First-principles data

Compound; Space group; System; Method; Remark; Result; lab value
S8 V1 W3; Imm2, no. 44; uniaxial [100] strain of -0.5%; PBE+D3(BJ); -; "cell parameter a 3.135 Å; unit-cell edge length b 23.86 Å; c-axis length 5.469 Å; ρ_calc 6.973 g/cm3; ⟨d_NN⟩ 2.379 Å; min. W–1NN distance 2.384 Å"; -
Cd3 Mg4 O7; Imm2, no. 44; uniaxial [010] strain of +1%; DFT (r2SCAN); -; "cell parameter a 3.348 Å; unit-cell edge length b 23.82 Å; c-axis length 4.786 Å; ρ_calc 4.755 g/cm3; ⟨d_NN⟩ 2.022 Å; min. Cd–1NN distance 2.195 Å"; -
Ba2CdSnH8; P4mm; -; revPBE+D3; -; electronic DOS in a window of about ±0.4 eV centered on the Fermi energy 0.070 states/eV per atom; -
sinoite (disilicon dinitride oxide); -; biaxially strained by +2.4% in the (010) plane; PET-OMAD-S (machine-learned potential); -; V/N 12.4 Å3/atom; unstrained Si2N2O (Cmc21): volume 11.81 Å³/atom (diffraction)
HfTaN; Pm; Pm order with 42% unlike pairs; LAK; doubtful: it includes the strain energy of another functional's geometry; heat of formation -1.13 eV per atom; -
Cs3 Sr1; Pm-3m, no. 221; -; DFT-PBEsol; -; "elastic constant C44 2.92 GPa; Poisson's ratio (Hill) 0.293"; -
B2 CoFe; Pm-3m; -; PW91; -; net spin moment 2.24 μ_B/atom; saturation moment per atom 2.35 μB (CsCl type (B2), atomically ordered)
CuAu-ordered GaAlN2; P-4m2, no. 115; -; HSE06@PBE; -; calculated band gap E_g 3.95 eV; -
Ir1 Nb1 Ru2; Fm-3m, no. 225; -; DFT (LDA); -; "electronic DOS in a window of about ±0.2 eV centered on the Fermi energy 2.037 states/eV per atom; mean carrier speed at the Fermi energy 2.340 10⁵ m/s"; -
Hf1 O6 Sr2 Ti1; Pmm2, no. 25; -; MACE-MPA-0 (machine-learned potential); without LO-TO splitting; highest optical phonon frequency at Γ 776 cm^-1; -
LiAgCl3; R3c; -; PBE+D4; -; heat of formation -1.04 eV per atom; -
monoclinic GaAlO3; -; -3% biaxial strain in (001), no Poisson relaxation; DFT-PBEsol; -; "⟨d_NN⟩ 1.785 Å; min. Al–1NN distance 1.745 Å; maximum first-shell bond length around aluminum 1.772 Å"; -